First-principles data

Formula	Symmetry	Case	observed	Functional	Remark	Result
NbFeCo4	#216	neutral Fe on the Nb site, 24-atom cell	-	N12	-	density of electronic states g(E) within roughly 0.4 eV on either side of the Fermi level 1.367 states/eV per atom; spin polarization near the Fermi level -53.09 %; net μ_spin per cell 31.3 μB; maximum local spin moment 2.684 μB
(100) Sr3BiS4 surface	#139	15.0 Å film	-	r²SCAN	-	average nearest-neighbour interatomic distance 2.889 Å; film thickness (nucleus to nucleus) 12.21 Å; shortest interatomic distance d_min 2.577 Å
Pt3Pd3Ge2Si	#174	Ga at the Si position, 25% Ga	-	HSE06	-	density of electronic states g(E) within roughly 0.4 eV on either side of the Fermi level 0.189 states/eV per atom
CaHF	#216	-	-	r²SCAN	-	calculated band-gap energy 5.1 eV
(010) TiAl5 surface	#12	8.5 Å film	-	HSE06	doubtful: it includes the strain energy of another functional's geometry	specific surface energy 0.9 J/m^2
MgSnSi2O6	-	sheet	-	SCAN+rVV10	doubtful	VBM depth below vacuum 4.9 eV
Sc3Pt2Ga3	#189	-	-	PBEsol	-	density of electronic states g(E) within roughly 0.2 eV on either side of the Fermi level 0.570 states/eV per atom; modulus of rigidity (Hill average) 44.19 GPa; polycrystalline Young's modulus (Hill) 116.7 GPa; elastic constant C11 159.5 GPa; elastic constant C12 93.43 GPa; elastic constant C13 86.70 GPa
Sr3Cu2Ge3	#63	-	-	PBEsol	-	volume per atom 24 A^3/atom
Nb2WMoSe8	P1	neutral Se vacancy (site 7 of 8), 24-atom cell	-	r²SCAN	doubtful: the average over energy may be far from the value at the Fermi level itself, and can even change the other way	density of electronic states g(E) within roughly 0.4 eV on either side of the Fermi level 0.340 states/eV per atom
La6C2N	#12	-	-	PBEsol	-	lattice parameter along the a axis 17.29 Å; unit cell dimension b 3.648 Å; c-axis lattice parameter 7.945 Å; crystallographic density D_x 6.169 g/cc; average nearest-neighbour interatomic distance 2.527 Å; interaxial angle β in the conventional cell 110.5 degrees
cubic TiH2	-	-	band gap = 0 eV (metallic, no gap)	LDA	-	calculated band-gap energy 0.0 eV
Al4PAs3	#156	Si at the As position (site 2 of 3), 1 in 12	-	HSE06	-	calculated largest gap near E_F 1.815 eV; calculated E_LUMO − E_HOMO 0.000 eV
KOsOBr4	#12	-	-	r2SCAN+rVV10	-	net spin moment 0.1 Bohr magnetons per atom
Sn2F3Cl	#198	neutral interstitial Cl, 24-atom cell	-	LDA	-	net μ_spin per cell 0.996 μB; maximum local spin moment 0.326 μB
MgCd3Hg2Te6	#1	Zn at the Hg position (site 1 of 2), 1 in 4	-	r²SCAN	-	substitution energy -0.7 eV
Ca3Ga5	#11	Ge at the Ga position (site 1 of 3), 1 in 20	-	r2SCAN+SOC	doubtful: it includes the strain energy of another functional's geometry	substitution energy -0.3 eV